Compound  Space group  Case  observed  Method  Remark  Result
RbIn$_2$GaI$_4$  P2/m  -  -  GGA-PBEsol  -  E$_f$ -0.76 eV/atom
YAgAl  Imm2  -  -  r²SCAN  -  cell volume per atom 21.5 Å^3/atom
Ti$_2$Cr$_2$FeBi$_2$  I4/m  -  -  GGA-PBE  -  unit-cell parameter a 10.43 angstrom; unit-cell parameter c 4.716 angstrom
Be$_2$Zn$_2$STe$_3$  R3m  -  -  r²SCAN  -  E$_f$ -0.60 eV/atom
Rb$_2$CaMgSb$_2$  P-4m2  +1% strain along the [001] axis, no transverse cell relaxation  -  SCAN0  -  calculated direct gap E$_g$,dir 2.659 eV; energy relative to the unstrained structure 0.273 meV per atom; uniaxial stress σ (positive in tension) 0.306 GPa
HfFe2Al  Fm-3m  -2% uniaxial strain along [110]  -  GGA-PBEsol  -  crystallographic density D$_x$ 10.08 g/cm3; mean nearest-neighbor separation 2.547 angstrom; shortest Hf–X distance (X in the first shell) 2.553 angstrom; maximum first-shell Hf–neighbour separation r$_{max}$ 2.587 angstrom; mean strain normal to the load axis 0.563 %
hexagonal gallium monosulfide  -  -  a = 3.586 Å (GaS type), density 3.86 g/cm³ (298 K)  HSE06+D3  -  unit-cell parameter a 3.584 angstrom; unit-cell parameter c 15.80 angstrom; crystallographic density D$_x$ 3.846 g/cm3; mean nearest-neighbor separation 2.327 angstrom; shortest S–X distance (X in the first shell) 2.327 angstrom; maximum first-shell S–neighbour separation r$_{max}$ 2.327 angstrom
C$_5$H$_{12}$Cl$_2$N$_4$OZn  P-1  under 1.5 GPa pressure  -  r2SCAN+D3(BJ)  without LO-TO splitting  top zone-centre optical mode 3565 cm-1
A15 V$_3$Ge  Pm-3n  -  -  PBEsol+DMFT  -  largest long-lived d-shell local moment in the paramagnetic state 0.328 Bohr magnetons; largest instantaneous d-shell magnetic moment 1.890 Bohr magnetons; effective mass enhancement 1.333
W2Mo2SeTe7  P3m1  -1% uniaxial strain along [1-100]  -  DFT-LDA  -  direction-averaged hole mass m$_h$ (harmonic mean) 1.657 m0
SnSeO  P3$_1$  -  -  GGA-PBEsol  -  calculated energy band gap 1.05 eV
Sc$_8$Ge$_4$TeSe$_3$  R-3m  -  -  GGA-PBEsol  -  incompressibility 80 GPa
dicalcium ruthenate (Ca$_2$RuO$_4$)  Cmce  -  Ca2RuO4 (Pbca): ordered moment 1.3 μB (for Ru, by neutron diffraction, on a powder)  MS-PBEl  -  D(E) averaged from about 0.4 eV below to about 0.4 eV above E$_F$ 0.263 states/eV per atom; spin polarization ratio near the Fermi energy -53.18 %; maximum local spin moment 1.434 Bohr magnetons
Cu$_3$ZnAl$_2$  Immm  -  -  GGA-PBEsol  -  cell volume per atom 12.7 Å^3/atom
Pb2Sn2AsSb3  C2/m  -  -  GGA-PBEsol  -  D(E) averaged from about 0.2 eV below to about 0.2 eV above E$_F$ 0.579 states/eV per atom
Mn$_4$IrRhSi$_2$  P-4m2  -  -  PBEsol+DMFT  -  calculated energy band gap 0.00 eV